First-principles data

We ran PBEsol on YSnF₇ (space group P2₁) and found that its lattice parameter a is 5.945 Å, its b-axis lattice constant is 5.737 Å and its unit-cell edge length c is 8.149 Å.

When ScAu₂Si (space group Cmcm) is calculated with PBEsol, the lattice parameter a is 3.990 Å, the b-axis lattice constant is 9.912 Å, the unit-cell edge length c is 6.943 Å, the crystallographic density Dx is 11.30 g/cm^3, the average nearest-neighbour interatomic distance is 2.595 Å and the smallest interatomic separation is 2.519 Å.

When CeCoGe₃ (space group I4mm) is calculated with PBEsol, the lattice parameter a is 4.254 Å, the unit-cell edge length c is 9.633 Å, the crystallographic density Dx is 7.945 g/cm^3, the average nearest-neighbour interatomic distance is 2.434 Å and the smallest interatomic separation is 2.253 Å. In experiments on CeCoGe3 (I4mm), a = 4.319, c = 9.83 Å (diffraction).

When W_Ca in CaCuO₂ (space group P4/mmm) (25% W substitution) is calculated with r²SCAN, the lattice parameter a is 3.848 Å, the unit-cell edge length c is 3.013 Å, the average bond length at the dopant site (8 nearest neighbors) is 2.247 Å and the relative change in volume per atom is -4.009 %.

When Br_Cl in a sheet of TaGaOCl₄ (1/16 substitution) is calculated with HSE06, the lattice parameter a is 3.896 Å, the b-axis lattice constant is 7.245 Å, the z_max − z_min of the atomic positions is 3.540 Å, the average distance from the impurity site to its closest neighbour is 2.599 Å and the change in the in-plane area per atom is 0.434 %.

When Pd_Pt in Rh₇Pt (space group Fm3̄m) (1/4 substitution) is calculated with r²SCAN, the lattice parameter a is 7.633 Å, the average bond length at the dopant site (12 nearest neighbors) is 2.704 Å and the relative change in volume per atom is -0.105 %.

We ran r²SCAN on F_O (5-fold site) in RbLiCrO₄ (space group P31c) (4.17% F substitution) and found that its lattice parameter a is 5.383 Å, its unit-cell edge length c is 9.164 Å, its average distance from the impurity site to its closest neighbour is 1.822 Å and its relative change in volume per atom is 0.415 %.

When a two-dimensional crystal of BiSbSeTe₂ is calculated with r²SCAN, the lattice parameter a is 4.268 Å and the z_max − z_min of the atomic positions is 7.146 Å.

When Bi substituting for Te (site 3 of 4) in HfSnTe4 (space group P3m1) (1 in 16) is calculated with r2SCAN+D3(BJ), the lattice parameter a is 4.044 Å, the unit-cell edge length c is 13.42 Å, the average bond length at the dopant site (3 nearest neighbors) is 2.998 Å and the relative change in volume per atom is -1.663 %.

When Au_Cd in CdGe₂O₅ (space group P1̄) (1/4 substitution) is calculated with r²SCAN, the lattice parameter a is 5.362 Å, the b-axis lattice constant is 5.515 Å, the unit-cell edge length c is 6.989 Å, the average bond length at the dopant site (8 nearest neighbors) is 2.526 Å and the relative change in volume per atom is 0.490 %.

We ran PBEsol on Mo_V in SrAgVO₄ (space group P2₁/m) (1/4 substitution) and found that its lattice parameter a is 5.505 Å, its b-axis lattice constant is 5.818 Å, its unit-cell edge length c is 7.148 Å, its average bond length at the dopant site (4 nearest neighbors) is 1.816 Å and its relative change in volume per atom is -2.559 %.

We ran r²SCAN on Nb_Cr in V₄CrMn₃ (space group P4/mmm) (1/4 substitution) and found that its lattice parameter a is 2.877 Å, its unit-cell edge length c is 11.58 Å, its average bond length at the dopant site (8 nearest neighbors) is 2.568 Å and its relative change in volume per atom is 1.900 %.

When substitutional vanadium on the arsenic site (3-fold site) in arsenic(III) selenide (space group C2/m) (1/12 substitution) is calculated with r2SCAN+rVV10, the lattice parameter a is 13.62 Å, the b-axis lattice constant is 3.727 Å, the unit-cell edge length c is 9.525 Å, the average bond length at the dopant site (3 nearest neighbors) is 2.498 Å and the relative change in volume per atom is -0.449 %.

When Rh substituting for Nb in Nb3Se4 (space group P63/m) (8.33% Rh) is calculated with r²SCAN, the lattice parameter a is 10.12 Å, the unit-cell edge length c is 3.491 Å, the average bond length at the dopant site (8 nearest neighbors) is 2.740 Å and the relative change in volume per atom is 0.508 %.

We ran r²SCAN on Ru₂AuAl₃ (space group P4/mmm) and found that its lattice parameter a is 3.075 Å, its unit-cell edge length c is 8.898 Å, its crystallographic density Dx is 9.476 g/cm^3, its average nearest-neighbour interatomic distance is 2.577 Å and its smallest interatomic separation is 2.519 Å.

When Hg_Ga (4-fold site) in Ca₂AgGa₃Al₄ (space group C222) (1/9 substitution) is calculated with r²SCAN, the lattice parameter a is 6.026 Å, the b-axis lattice constant is 6.004 Å, the unit-cell edge length c is 11.15 Å, the average bond length at the dopant site (4 nearest neighbors) is 2.645 Å and the relative change in volume per atom is 1.039 %.